Computed values

- rock salt CsH: r²SCAN+rVV10 heat of formation -0.29 eV/atom; vs experimental value: formation enthalpy = -49.9 kJ/mol (NaCl type, 298 K)
- cotunnite-type TaON: r²SCAN bulk modulus B0 347 GPa
- Cu₂O:Li ([Li] = 10^17 cm⁻³, growth temperature 630 °C, anion share 0): HSE06 defect energies with PBEsol corrections (remark: an upper limit) log₁₀ of the charge carried by compensating defects in e per cm³ 12
- NaGaI₂ (sodium gallium iodide) (Cmcm): r²SCAN+rVV10 volumetric mass density 4.43 g cm⁻³, energy above the convex hull of competing phases 76 meV/atom, cohesive energy 2.63 eV/atom
- Zn₃TeSe₂ (P3m1): HSE06 computed band gap Eg 1.56 eV
- cubic KTaO₃: G0W0 with spin-orbit coupling computed band gap Eg 3.75 eV; vs experimental value: band gap = 3.6 eV (powder, diffuse reflectance absorption spectroscopy)
- Al₂CO (Pmc2₁): HSE06+D3 net spin moment 0.00 μB per atom
- Tl₃VSe₄ (thallium vanadium selenide) (I4̄3m): r²SCAN+rVV10 volumetric mass density 7.05 g cm⁻³, energy above the convex hull of competing phases -48 meV/atom, cohesive energy 3.48 eV/atom
- CsRbBa₂F₆ (cesium rubidium barium fluoride) (P2₁/m): r²SCAN computed band gap Eg 5.49 eV
- Tb₂HfN₂S₂ (P2/m): r²SCAN atomic volume 18.4 Å³ per atom
- Ge₂SiO₆ (C2): DD-r²SCANH with spin-orbit coupling computed band gap Eg 8.39 eV
- MoNi₆Si (molybdenum nickel silicide) (Cmmm): r²SCAN volumetric mass density 8.98 g cm⁻³, energy above the convex hull of competing phases 58 meV/atom, cohesive energy 4.96 eV/atom, DOS at EF 0.58 per eV per atom
- FeCoAs₂ (iron cobalt arsenide) (Pmn2₁): r²SCAN heat of formation -0.13 eV/atom
- La-Sn compound La₃Sn (Pm3̄m), (111) slab: PBE surface energy per unit area 0.76 J/m^2
- HfO2: polar orthorhombic HfO2 with 1 N and 3 H added, and 1 O removed, in charge state −1, structure fcb5ae: PBEsol total energy change from the initial state -0.90 eV
- BaMo₂As₂ (barium molybdenum arsenide) (I4/mmm): r²SCAN, harmonic r2SCAN-calculated lowest optical vibrational frequency at Γ (minus sign for imaginary modes) 80 cm⁻¹, ω_max(Γ) (r2SCAN, no LO-TO splitting) 292 cm⁻¹, ω_min at cell-doubling q-points (r2SCAN, negative if imaginary) 44 cm⁻¹, frequency of the most unstable phonon mode from r2SCAN (negative, or 0 if all modes are stable) -21 cm⁻¹, maximum phonon frequency (r2SCAN) 292 cm⁻¹
- RbTa(BO₃)₂ (R3̄m): r²SCAN computed band gap Eg 3.41 eV
- CaLu₂S₄ (calcium lutetium sulfide) (Imma): r²SCAN net spin moment 0.00 μB per atom
- Al₁₂As (aluminum arsenide) (R3̄m): r²SCAN heat of formation 0.06 eV/atom
- La-Pd compound La₃Pd₄ (R3̄), (112̄0) slab: r²SCAN+rVV10 work function Φ 3.37 eV
- NbPtGe (niobium platinum germanide) (Pnma): r²SCAN atomic volume 16.0 Å³ per atom
- GaAs, doped with 10^19.5 cm⁻³ Mg, grown at 550 °C with anion share 0.3: r²SCAN common logarithm of the number of holes per cubic centimeter 19.50, log₁₀ of the charge carried by compensating defects in e per cm³ 16.63, supersaturation Δμ 0.338 eV
- IrPtGe (iridium platinum germanide) (Pnma), (100) slab: r²SCAN surface energy per unit area 1.82 J/m^2
- CsBi₃F₁₀ (cesium bismuth fluoride) (Fm3̄m): r²SCAN computed direct gap Eg^dir 5.12 eV